Calculated properties

B3LYP gives FeB-type NiY (Pnma) an atomic volume of 20.5 Å^3/atom. In experiments on NiY (Pnma), the volume is 20.34 Å³/atom (diffraction).
DFT (r2SCAN) gives berthierite (FeSb2S4) (Pnma) a ΔHf of -0.34 eV/atom. As measured, it has a formation enthalpy of -256.2 kJ/mol (298.15 K, critical compilation of equilibrium and calorimetric data).